BEEF-vdW run on Heusler Co2GaHf, [111] axis strained uniaxially by -3% finished: net magnetic moment μ = 0.3 μ_B/atom [expt.: unstrained Co2GaHf (Fm-3m): saturation moment per atom 0.15 μB]
DFT-PBEsol run on GaNiO3 (space group P6_3/mmc, No. 194) finished: net magnetic moment μ = 0.2 μ_B/atom
DFT-PBEsol run on BaCrO6SrTa (space group F-43m, No. 216), external pressure of 2 GPa (remark: not the ground state) finished: net magnetic moment μ = 0.3 μ_B/atom
LAK run on CoNZn3 (space group P4/mmm, No. 123), [001] axis strained uniaxially by -2% finished: net magnetic moment μ = 0.2 μ_B/atom
DFT-PBEsol run on Pd10TaV (space group C2/m, No. 12) finished: net magnetic moment μ = 0.1 μ_B/atom
rev-vdW-DF2+SOC run on Ge2MnTe4 (space group C2/m, No. 12) finished: net magnetic moment μ = 0.5 μ_B/atom
TPSS run on CoNiAl2 (space group Cm), on the lattice of PtNiAl2 finished: net magnetic moment μ = 0.2 μ_B/atom
DFT-PBEsol run on MnPb2 (space group I4/mcm, No. 140) (remark: not the ground state) finished: net magnetic moment μ = 1.1 μ_B/atom
HSEsol run on CoGeTi (space group P-6m2, No. 187) finished: net magnetic moment μ = 0.3 μ_B/atom
WC run on GeIrMn2 (space group P4/mmm, No. 123) (remark: doubtful: the result may owe much to the strain of another method's geometry) finished: net magnetic moment μ = 1.4 μ_B/atom
DFT-PBEsol run on Sc4ZrTiIn6 (space group I4/mmm) (remark: doubtful: two programs disagree under PBEsol) finished: net magnetic moment μ = 0.1 μ_B/atom
HSE06+D3(BJ) run on S8TaV2W (space group Pmm2, No. 25) finished: net magnetic moment μ = 0.2 μ_B/atom
AM05 run on B2Co2MnNi (space group Fmm2, No. 42) finished: net magnetic moment μ = 0.8 μ_B/atom
r2SCAN+rVV10 run on F6In2MnZn (space group Fm-3m, No. 225), biaxially strained by +2% in the (110) plane, cell otherwise fixed finished: net magnetic moment μ = 0.5 μ_B/atom
r2SCAN+D3(BJ)-ATM run on CsF6Os (space group R-3, No. 148), ε = +3% along [1-100], all other strain components zero finished: net magnetic moment μ = 0.4 μ_B/atom
hybrid DFT (HSE06) run on Co3Ga2Ge (space group Cmmm), +2.4% shear strain between [100] and [001] finished: net magnetic moment μ = 0.4 μ_B/atom
r2SCANh run on Br6Cs2MnSr (space group P-3m1, No. 164) finished: net magnetic moment μ = 0.5 μ_B/atom
r2SCAN+rVV10 run on PtNi2Ga (space group I-4m2) finished: net magnetic moment μ = 0.2 μ_B/atom
hybrid DFT (HSE06) run on VCuNi (space group P-6m2), on the lattice of VPtNi (remark: doubtful) finished: net magnetic moment μ = 0.3 μ_B/atom
r2SCAN+SOC run on MnNi5 (space group Cmmm, No. 65) finished: net magnetic moment μ = 1.2 μ_B/atom
hybrid DFT (HSE06) run on Ir2Mn (space group Cmmm, No. 65), [010] axis strained uniaxially by +2.4% finished: net magnetic moment μ = 1.1 μ_B/atom
optB88-vdW+U run on corundum V2O3 (space group R-3c), -3% biaxial strain in the (10-10) plane, other dimensions held finished: net magnetic moment μ = 0.8 μ_B/atom
rMS-RPBEl run on HfIrNiPt (space group Pmmm, No. 47) finished: net magnetic moment μ = 0.1 μ_B/atom
MGGAC run on CrRh4 (space group I4/m), -1% uniaxial strain along [100] finished: net magnetic moment μ = 0.3 μ_B/atom
optPBE-vdW run on Hf2VW (space group Fm-3m, No. 225), fixed Nb2VW cell finished: net magnetic moment μ = 0.6 μ_B/atom
PBEsol+SOC run on LuMn2Si2 (space group I4/mmm, No. 139) finished: net magnetic moment μ = 0.7 μ_B/atom
DFT (r2SCAN) run on LaCoNiP2 (space group I-4m2) finished: net magnetic moment μ = 0.3 μ_B/atom
DFT (r2SCAN) run on L12 Pd3V, [111] axis strained uniaxially by +1.5% (remark: not the ground state; doubtful) finished: net magnetic moment μ = 0.4 μ_B/atom
hybrid DFT (HSE06) run on Hf2VRu (space group P4/mmm) (remark: not the ground state) finished: net magnetic moment μ = 0.7 μ_B/atom
DFT (r2SCAN) run on NbNiCo4 (space group F-43m) finished: net magnetic moment μ = 1.0 μ_B/atom
v2-sregTM run on AlBa2O6Ru (space group Fm-3m, No. 225), +4.5% shear deformation between [110] and [001] (remark: not the ground state) finished: net magnetic moment μ = 0.3 μ_B/atom
DFT-PBEsol run on Ga4Mn (space group Im-3m, No. 229), (111)-plane biaxial strain: +2% finished: net magnetic moment μ = 0.0 μ_B/atom